Simulation summary

Formula & Space group & Case & Functional & Remark & net magnetic moment μ [μB per atom] & lab value \\
\hline
CrRu2(010) & #62 & 6.0 Å thick & r²SCAN & doubtful & 0.31 & - \\
TiMnIrZn & #216 & - & r2SCAN+rVV10 & - & 0.92 & - \\
UPt3 & P63/mmc & - & PBEsol & - & 0.32 & - \\
NiCo2Ge2 & P-6m2 & - & r2SCAN+rVV10 & not the ground state & 0.49 & - \\
DyNi2Ge2(100) & #139 & 4.0 Å thick & r²SCAN & - & 0.96 & - \\
UAu2(10-10) & #191 & 16.6 Å thick & rVV10 & not the ground state & 0.94 & - \\
BaCa2RuFe2O9 & #156 & - & PBEsol+U & - & 0.62 & - \\
Fe4Pt3Pd2 & C2/m & (001) surface, 7.7 Å film & vdW-DF-C09 & - & 1.63 & - \\
Fe4CoGa2(0001) & #166 & 11.6 Å thick & HSE06 & - & 1.84 & - \\
Ni5Si(010) & #65 & 5.1 Å thick & r²SCAN & - & 0.27 & - \\
Fe3Al (triiron aluminide) & - & (10-10)-oriented film, film thickness ca. 9 Å, Miller–Bravais indices {10-10} in the underlying hexagonal lattice & PBEsol & - & 1.53 & - \\
PtNi4Cu4 & I4/mmm & (100) surface, 15.2 Å film & r²SCAN & - & 0.29 & - \\
WTi3O8 & #71 & - & HSE06 & - & 0.17 & - \\
Cu2NiO3(010) & #59 & 4.7 Å thick & HSEsol & not the ground state; doubtful & 0.53 & - \\
UCu2Si2 & P4/nmm & - & PBEsol & - & 0.43 & UCu2Si2 (I4/mmm): saturation moment per atom = 0.31 μB (single crystal, 4.2 K, magnetisation) \\
ordered Mg0.5Zn1.5MnSe3 & #189 & - & PBEsol & - & 0.83 & - \\
MgNbCo2 & P4/mmm & (110) surface, 8.6 Å film & PBEsol & - & 0.00 & - \\
NpFe2Ge2 & I4/mmm & (100) surface, 4.0 Å film & PBEsol+SOC & doubtful & 0.08 & - \\
FeRhS4(010) & #14 & 11.0 Å thick & HSE06 & doubtful & 0.00 & - \\
Co3Al2Si(110) & #123 & 7.9 Å thick & LDA & - & 0.01 & - \\
MnFeCu2Te4 & #111 & - & N12 & not the ground state & 0.56 & - \\
GdZnAsO(100) & #129 & 7.9 Å thick & PBEsol & - & 1.75 & - \\
AgCo3CuAl3 & #99 & - & AM05 & - & 0.43 & - \\
Ag2PbMnCl6 & #148 & - & r²SCAN & - & 0.50 & - \\
TbNi2P2 & #139 & - & PBEsol+SOC & - & 1.16 & - \\
Mn2Fe5Co & I4mm & - & PBEsol & - & 1.86 & - \\
FeCo2Se4 & C2/m & - & PBEsol & - & 0.19 & - \\
CoPt2Ni(110) & #123 & 5.7 Å thick & r²SCAN & - & 1.01 & - \\
ZnVO3 & #62 & - & HSEsol & - & 0.20 & - \\
TiFe2Ga(110) & #225 & 6.1 Å thick & PBEsol & doubtful & 0.48 & - \\
NaMoF6 & #225 & - & HSE06 & - & 0.12 & - \\
ScTa4Fe5(101) & #123 & 8.9 Å thick & rev-vdW-DF2 & - & 0.34 & - \\